1. Pb4HgSe2Te3 [R3m]: HISS calculated band gap 1.10 eV
2. ReTi2V9 [Cmmm]: DFT (LDA) calculated band gap 0.00 eV
3. In3SbSe2 [Immm], at 0.5 GPa: DFT (LDA) (remark: without LO-TO splitting) highest zone-center phonon frequency 169 cm-1
4. Ag2AsS3 [Imm2], -4.5% biaxial strain in the (100) plane: DFT-r2SCAN mean in-plane stress, positive in tension -3.603 GPa
5. ZnCd3Te3S [Pmm2], +2% uniaxial strain along [001], other dimensions held: Stillinger-Weber (force field) lowest optical phonon at the zone centre (negative if imaginary) 56.58 cm⁻¹
6. KHTe [P1]: DFT-r2SCAN (remark: doubtful) calculated band gap 0.43 eV
7. Ga2Al3PAs4 [Imm2]: optB88-vdW volume 22.9 Å³/atom
8. ZnHg4Se2Te3 [R3m]: GAM shear modulus (Hill average) 11.26 GPa, Young's modulus (Hill average) 30.02 GPa, elastic constant C11 45.08 GPa, elastic constant C12 23.93 GPa, elastic constant C13 18.76 GPa, elastic constant C33 56.28 GPa
9. Li2Al2Se3Te [C2]: DFT-r2SCAN lowest optical phonon at the zone centre (negative if imaginary) 72.16 cm⁻¹, mean electronic relative permittivity 4.865, long-wavelength refractive index (mean over directions) 2.206
10. wurtzite indium phosphide: GW (G₀W₀@r2SCAN) calculated smallest direct gap 1.433 eV; vs experiment: InP (P63mc): band gap 1.42 eV (nanostructure, 300 K, photoluminescence)
11. Ca3SeC3 [Cmmm], +1.5% uniaxial strain along [010], other dimensions held: PET-MAD-S 1.6+D3(BJ) (machine-learned potential) energy relative to the unstrained cell 2.541 meV/atom, uniaxial stress, positive in tension 2.570 GPa
12. SnCu4GeS6 [Cm], +1% biaxial strain in the (100) plane: DFT-r2SCAN (remark: without LO-TO splitting) highest zone-center phonon frequency 368 cm-1
13. ZrMgN2 [I41/amd], -1% biaxial strain in the (001) plane: PET-MAD-S 1.6 (machine-learned potential) energy relative to the unstrained cell 3.247 meV/atom, mean in-plane stress, positive in tension -4.629 GPa
14. PtNi3Fe2 [P4/mmm]: DFT-HSE06 (remark: doubtful: it relaxed to a cell whose proportions differ from the given one's by over 8%) net magnetic moment 1.61 μB/atom
15. ThCaRb2O4 [P2/m], +1.2% biaxial strain in the (010) plane: MS1 volume 19.1 Å³/atom
16. Mg3ZnSe4 [R-3m], at 10 GPa: RS-DDH calculated band gap 1.97 eV
17. ordered Sc0.25Al0.75N [Amm2], -0.8% uniaxial strain along [010]: DFT-PBEsol energy relative to the unstrained cell 0.504 meV/atom, uniaxial stress, positive in tension -1.712 GPa
18. Sn2PbCd3Se4Te2 [C2]: DFT-PBEsol (remark: doubtful: it relaxed to a cell whose proportions differ from the given one's by over 8%) formation energy -0.39 eV/atom
19. Zn5S2Se2Te [R3m], +3% biaxial strain in the (10-10) plane: HSE12+SOC calculated smallest direct gap 0.913 eV, energy relative to the unstrained cell 14.67 meV/atom, mean in-plane stress, positive in tension 3.331 GPa
20. ZrBi2SrO6 [R3], at 4 GPa: GW (G₀W₀@HSE06) calculated smallest direct gap 4.471 eV
21. Zn4MgSeTe4 [Imm2]: DFT-PBEsol lowest optical phonon at the zone centre (negative if imaginary) 35.52 cm⁻¹
22. PbSiC [Cm]: DFT-r2SCAN density of states within about 0.2 eV of the Fermi level 0.304 states/eV per atom
23. Ge3C [P-3m1], on the lattice of Si3C: TM density of states within about 0.2 eV of the Fermi level 0.223 states/eV per atom
24. VTaB4 [P6/mmm]: rVV10 density of states within about 0.2 eV of the Fermi level 0.423 states/eV per atom